{"compound": "LiPd2Pb", "space_group": "Fm-3m", "method": "AM05", "density of electronic states g(E) within roughly 0.2 eV on either side of the Fermi level [states/eV per atom]": 0.420, "average vF [10⁵ m/s]": 8.032, "C11 [GPa]": 103.7, "C12 [GPa]": 108.1, "C44 [GPa]": 47.21}
{"compound": "HfNb", "space_group": "#8", "method": "DFT (PBEsol)", "density of electronic states g(E) within roughly 0.2 eV on either side of the Fermi level [states/eV per atom]": 1.450}
{"compound": "rutile vanadium(IV) oxide", "method": "DFT (PBEsol)", "density of electronic states g(E) within roughly 0.2 eV on either side of the Fermi level [states/eV per atom]": 0.498, "DOS spin polarization near EF [%]": 86.74, "largest local spin magnetic moment μ_spin [Bohr magnetons]": 1.001}
{"compound": "FeCoNi", "space_group": "#44", "system": "on the lattice of FeCoPt", "method": "WC", "density of electronic states g(E) within roughly 0.2 eV on either side of the Fermi level [states/eV per atom]": 1.376, "average vF [10⁵ m/s]": 2.156, "DOS spin polarization near EF [%]": -75.00, "largest local spin magnetic moment μ_spin [Bohr magnetons]": 2.766}
{"compound": "AuGa3", "space_group": "#225", "method": "DFT (PBE)", "density of electronic states g(E) within roughly 0.2 eV on either side of the Fermi level [states/eV per atom]": 0.346, "average vF [10⁵ m/s]": 11.00}
{"compound": "B2 nickel monoaluminide", "space_group": "#221", "method": "revPBE", "density of electronic states g(E) within roughly 0.2 eV on either side of the Fermi level [states/eV per atom]": 0.437, "average vF [10⁵ m/s]": 7.103}
{"compound": "Pt3PdSi4", "space_group": "#6", "system": "-0.75% uniaxial strain along [100]", "method": "DFT (PBEsol)", "density of electronic states g(E) within roughly 0.2 eV on either side of the Fermi level [states/eV per atom]": 0.231, "strain energy [meV atom⁻¹]": 0.404, "uniaxial tensile stress (negative in compression) [GPa]": -1.409}
{"compound": "CaAgO2", "space_group": "#67", "system": "+1.2% uniaxial strain along [001]", "method": "DFT (PBEsol)", "density of electronic states g(E) within roughly 0.2 eV on either side of the Fermi level [states/eV per atom]": 0.183, "strain energy [meV atom⁻¹]": 0.531, "uniaxial tensile stress (negative in compression) [GPa]": 1.326}
{"compound": "WReS4", "system": "2D sheet", "method": "DFT (PBEsol)", "density of electronic states g(E) within roughly 0.2 eV on either side of the Fermi level [states/eV per atom]": 0.534}
{"compound": "hexagonal close-packed columbium", "method": "DFT (PBEsol)", "density of electronic states g(E) within roughly 0.2 eV on either side of the Fermi level [states/eV per atom]": 1.318}
{"compound": "TaRuIrCo", "space_group": "#47", "system": "+3.6% uniaxial strain along [010]", "method": "DFT-LDA", "density of electronic states g(E) within roughly 0.2 eV on either side of the Fermi level [states/eV per atom]": 0.907, "average vF [10⁵ m/s]": 3.729}
{"compound": "AuIn3", "space_group": "Pm-3n", "method": "DFT (PBEsol)", "remark": "doubtful", "density of electronic states g(E) within roughly 0.2 eV on either side of the Fermi level [states/eV per atom]": 0.435}
{"compound": "Ni3Ag3Al2", "space_group": "#160", "system": "at 20 GPa", "method": "r2SCAN meta-GGA", "density of electronic states g(E) within roughly 0.2 eV on either side of the Fermi level [states/eV per atom]": 0.448}
{"compound": "ordered Sn0.1Ge0.7Si0.2", "space_group": "#160", "system": "-1% biaxial strain in the (0001) plane", "method": "GFN1-xTB (tight binding)", "density of electronic states g(E) within roughly 0.2 eV on either side of the Fermi level [states/eV per atom]": 0.065}
{"compound": "HfSi2N3", "space_group": "#139", "method": "DFT (PBEsol)", "density of electronic states g(E) within roughly 0.2 eV on either side of the Fermi level [states/eV per atom]": 0.444}
{"compound": "palladium", "system": "at 5 GPa", "method": "r2SCAN meta-GGA", "density of electronic states g(E) within roughly 0.2 eV on either side of the Fermi level [states/eV per atom]": 2.016, "average vF [10⁵ m/s]": 3.013, "Drude plasma energy ħω_p averaged over directions [eV]": 7.482, "⟨ρλ⟩ (orientational average) [10⁻¹⁶ Ω m²]": 4.348, "experiment": "Pd (Fm-3m) at ambient pressure: plasma energy = 5.46 eV (Drude fit by eye to infrared optical constants)"}
{"compound": "VMoGeSi3", "space_group": "#38", "system": "at 4.5 GPa", "method": "optB88-vdW", "density of electronic states g(E) within roughly 0.2 eV on either side of the Fermi level [states/eV per atom]": 0.361}
{"compound": "Co2CuPtAl4", "space_group": "P1", "system": "+1.6% uniaxial strain along [001]", "method": "r2SCAN meta-GGA", "density of electronic states g(E) within roughly 0.2 eV on either side of the Fermi level [states/eV per atom]": 0.643, "strain energy [meV atom⁻¹]": 1.967, "uniaxial tensile stress (negative in compression) [GPa]": 3.121}
{"compound": "ordered Hf0.5Ti0.5Se3", "system": "2D sheet, on the lattice of HfTiS6", "method": "DFT (PBE)", "density of electronic states g(E) within roughly 0.2 eV on either side of the Fermi level [states/eV per atom]": 0.284}
{"compound": "Cu2SeP", "space_group": "#166", "method": "DFT (PBEsol)", "density of electronic states g(E) within roughly 0.2 eV on either side of the Fermi level [states/eV per atom]": 0.525, "average vF [10⁵ m/s]": 7.267}
{"compound": "VSSe", "space_group": "#187", "method": "DFT-LDA", "density of electronic states g(E) within roughly 0.2 eV on either side of the Fermi level [states/eV per atom]": 0.973, "largest local spin magnetic moment μ_spin [Bohr magnetons]": 0.000}
{"compound": "ZrVW", "space_group": "#74", "system": "-1.2% biaxial strain in the (010) plane", "method": "DFT (PBEsol)", "density of electronic states g(E) within roughly 0.2 eV on either side of the Fermi level [states/eV per atom]": 1.147}
{"compound": "gamma titanium monoaluminide", "method": "optB88-vdW", "density of electronic states g(E) within roughly 0.2 eV on either side of the Fermi level [states/eV per atom]": 0.893, "average vF [10⁵ m/s]": 3.705, "isotropic shear modulus μ (Hill approximation) [GPa]": 66.73, "Hill Young's modulus EH [GPa]": 167.5, "C11 [GPa]": 193.4, "C12 [GPa]": 66.31, "experiment": "TiAl (γ, P4/mmm): shear modulus = 70.1 GPa, Young's modulus = 175 GPa"}
{"compound": "Na6CS", "space_group": "#47", "method": "DFT (PBEsol)", "density of electronic states g(E) within roughly 0.2 eV on either side of the Fermi level [states/eV per atom]": 0.304}
{"compound": "Pb2ZrNbO6", "space_group": "#123", "system": "at 10 GPa", "method": "DFT-LDA", "density of electronic states g(E) within roughly 0.2 eV on either side of the Fermi level [states/eV per atom]": 0.336}
{"compound": "tantalum(III) nitride", "space_group": "#194", "system": "on the lattice of MoN", "method": "r2SCAN meta-GGA", "density of electronic states g(E) within roughly 0.2 eV on either side of the Fermi level [states/eV per atom]": 0.255}
{"compound": "CrTiHfN3", "space_group": "#156", "system": "+2% biaxial strain in the (0001) plane", "method": "DFT (PBE)", "density of electronic states g(E) within roughly 0.2 eV on either side of the Fermi level [states/eV per atom]": 0.415, "DOS spin polarization near EF [%]": -3.21, "largest local spin magnetic moment μ_spin [Bohr magnetons]": 2.005, "strain energy [meV atom⁻¹]": 11.31, "average in-plane stress (tensile positive) [GPa]": 8.649}
{"compound": "HgBa2CuO4", "space_group": "#123", "system": "-3% biaxial strain in the (001) plane", "method": "BLYP", "density of electronic states g(E) within roughly 0.2 eV on either side of the Fermi level [states/eV per atom]": 0.086, "strain energy [meV atom⁻¹]": 18.40, "average in-plane stress (tensile positive) [GPa]": -5.311}
{"compound": "AuNiSn2", "space_group": "P-3m1", "method": "DFT (PBE)", "density of electronic states g(E) within roughly 0.2 eV on either side of the Fermi level [states/eV per atom]": 0.464, "average vF [10⁵ m/s]": 7.198}
{"compound": "AuAlAsCl", "space_group": "#156", "method": "PBE+rVV10L", "density of electronic states g(E) within roughly 0.2 eV on either side of the Fermi level [states/eV per atom]": 0.405}
{"compound": "Pb3Ge5", "space_group": "#156", "method": "DFT-LDA", "density of electronic states g(E) within roughly 0.2 eV on either side of the Fermi level [states/eV per atom]": 0.354}
{"compound": "C15 ZrZn2", "system": "at 2 GPa", "method": "r2SCAN meta-GGA", "density of electronic states g(E) within roughly 0.2 eV on either side of the Fermi level [states/eV per atom]": 1.232, "melting temperature Tm [K]": 1435, "experiment": "ZrZn2 (Fd-3m) at ambient pressure: melting point = 1453 K (quoted from phase-diagram compilations)"}